semi-Heusler CuMnSb was studied in r2SCAN+rVV10, where its calculated bandgap equals 0.00 eV. Experimentally, it has a band gap of 0 eV (a metal, no gap).
Within HSE06, ClFYb (P4/nmm, tetragonal) is found to have a calculated bandgap of 3.23 eV.
LaMgBeH7 (P1) was studied in r2SCANh, where its calculated bandgap equals 3.89 eV.
LiNb3N4 (Pnnm) was studied in r2SCAN, where its calculated bandgap equals 0.00 eV.
CdHf2O6Sr (R3, rhombohedral) was studied in HSE06, where its calculated bandgap equals 5.19 eV.
Within DD-r2SCANH with spin-orbit coupling, tetragonal BiOBr (P4/nmm) is found to have a calculated bandgap of 3.13 eV. In experiments on BiOBr (P4/nmm), the band gap is 2.87 eV.
Fe3MoO12Sr4 (P4/mmm, tetragonal) was studied in r2SCAN+U, where its calculated bandgap equals 0.31 eV.
IrPtSbTe2 (Pna2_1, orthorhombic) was studied in HSE06, where its calculated bandgap equals 0.00 eV.
Li2BaTe2 (I4/mmm) was studied in HSE06, where its calculated bandgap equals 2.03 eV.
Within r2SCAN, AgCd2Cs3Sn2 (C2/m, monoclinic) (spin polarization neglected) is found to have a calculated bandgap of 0.41 eV.
ZrTiO4 (I-4m2) was studied in HSE06, where its calculated bandgap equals 3.73 eV. As measured, ZrTiO4 (alloy, Pbcn) has a band gap of 3.65 eV (diffuse reflectance at room temperature).
Within HSE06, CsTaB2O6 (Pmn21) is found to have a calculated bandgap of 4.97 eV.
Mn2MoO5 (I4_1/amd, tetragonal) was studied in r2SCAN, where its calculated bandgap equals 0.86 eV.
Ag2HfRb2Se4 (C222, orthorhombic) was studied in HSE06, where its calculated bandgap equals 2.56 eV.
Within r2SCAN, CoGaLu (P-62m, hexagonal) is found to have a calculated bandgap of 0.00 eV.
BrCs2H (R-3m, rhombohedral) was studied in r2SCAN, where its calculated bandgap equals 3.43 eV.